Computed values

formula & symmetry & system & theory & mean atomic volume [Å³ per atom] & measured \\
\hline
δ-WN & - & +1% biaxial strain parallel to (10$\bar{1}$0) & DFT (LDA) & 10.0 & unstrained WN (P-6m2): volume 10.23 Å³/atom (diffraction) \\
orthorhombic MgHfGeO$_{5}$ & Cmc2$_{1}$ & - & DFT-PBEsol & 12.0 & - \\
tetragonal YNi$_{2}$Si$_{2}$ & I4/mmm & +1% biaxial strain parallel to (110) & DFT-HSE06 & 14.9 & unstrained YNi2Si2 (I4/mmm): volume 14.97 Å³/atom (diffraction) \\
cubic Ag$_{3}$Cd & Pm$\bar{3}$m & - & HSE12 & 18.3 & - \\
Cd2Zn2Se3Te & Pm & - & DFT-PBEsol & 26.5 & - \\
MnAu2Ga & Fm-3m & +1.2% uniaxial strain along [110] & MACE-MPA-0 (machine-learned potential) & 16.8 & - \\
hexagonal LuPt$_{2}$Al$_{3}$ & P6/mmm & - & DFT (LDA) & 16.5 & - \\
orthorhombic PdO$_{2}$F & C222$_{1}$ & - & MS-PBEl & 12.0 & - \\
InAl2NP2 & Imm2 & at 2 GPa & DFT-r2SCAN & 17.9 & - \\
Te & P3121 & +1% uniaxial strain along [0001] & DFT-HSE06 & 36.3 & unstrained Te (P3121): volume 33.99 Å³/atom (diffraction) \\
MgCd2ZnSO3 & Pm & +1.6% uniaxial strain along [010] & SevenNet-0 (machine-learned potential) & 16.5 & - \\
monoclinic SnPbSeTe & C2 & - & DFT-r2SCAN & 31.9 & - \\